First-principles data

formula & space group & case & lab value & method & remark & result \\
\hline
VCo4Ni3Si4 & Pm & Al substituting for Ni (site 2 of 3), 1 in 6 & - & PW91 & - & density of states within about 0.4 eV of the Fermi level 0.755 states/eV per atom \\
molybdenum trioxide-II & P2$_1$/m, monoclinic & 2D sheet, 1 layer & MoO3 (orthorhombic alpha-MoO3, Pnma): smallest direct gap = 3.2 eV (nanostructure, diffuse reflectance spectroscopy) & rVV10 & - & computed smallest direct gap 2.621 eV \\
ordered GaSe$_{0.5}$S$_{0.5}$ & P3m1, trigonal & neutral Ga on the Se site (site 4 of 4), 48-atom cell & - & PBE+D3(BJ) & - & mean outward shift of the defect site's first shell of neighbours 0.277 Å; largest shift of a host atom 0.663 Å \\
MgInAlO$_4$ (11$\bar{2}$0) & R3m, rhombohedral & 5.0 Å film & - & r2SCAN meta-GGA & - & computed smallest direct gap 2.235 eV \\
ordered In$_{0.625}$Ga$_{0.25}$Al$_{0.125}$Sb & Amm2, orthorhombic & Ga-site Si, 1 in 4 & - & r2SCAN meta-GGA & doubtful & substitution energy 1.40 eV \\
ordered Si$_{0.5}$Sn$_{0.375}$Ge$_{0.125}$ & P$\bar{4}$3m, cubic & - & - & PET-OMat-S (machine-learned potential) & - & shear modulus (Hill average) 37.38 GPa; Young's modulus (Hill average) 91.74 GPa; highest zone-centre vibration of the computed cell 349.4 cm⁻¹; energy of mixing from SiSn and SiGe in the F-43m structure 22.09 meV/atom; Poisson's ratio (Hill average) 0.227; Vickers hardness (empirical estimate) 5.644 GPa \\
TaNb2CN2 & Imm2 & - & - & DFT (PBE) & doubtful: it includes the strain energy of another functional's geometry & formation energy -1.02 eV per atom \\
chalcopyrite copper aluminum diselenide (110) & - & 6.0 Å film & - & RPBE & doubtful: it includes the strain energy of another functional's geometry & surface energy 0.25 J/m² \\
IrNiSi2 & Pmc21 & (010) surface, 6.0 Å film & - & DFT (PBE) & - & work function 4.81 eV \\
SnGeSi & P-3m1 & Ga substituting for Si, 1 in 8 & - & DFT (PBEsol) & - & substitution energy -0.19 eV \\
RuRhO$_4$ & P2$_1$/c, monoclinic & - & - & optB88-vdW & doubtful: it includes the strain energy of another functional's geometry & formation energy -1.24 eV per atom \\
Ta$_3$B$_2$ & - & slab model of the (100) surface, about 9 Å thick, with Mo for the outermost Ta & - & r2SCAN meta-GGA & - & density of states within about 0.2 eV of the Fermi level 0.527 states/eV per atom \\
fcc copper (001) & - & 7.1 Å film & bulk Cu (Fm-3m): band gap = 0 eV (a metal, no gap) & DFT-LDA & - & computed band gap 0.00 eV \\
palladium(II) selenide & P$\bar{3}$m1, trigonal & - & - & DFT (PBE) & - & lattice constant a 3.876 Å; lattice constant c 5.760 Å \\
ordered BiBr$_{0.5}$I$_{2.5}$ & Cm, monoclinic & neutral Bi self-interstitial, 24-atom cell, from the pure elements & - & DFT (PBE) & doubtful: it includes the strain energy of another functional's geometry & formation energy 1.76 eV \\
TiTaC$_2$ & R$\bar{3}$m, rhombohedral & C-site Cl, 1 in 14 & - & DFT (PBE) & - & substitution energy 2.05 eV \\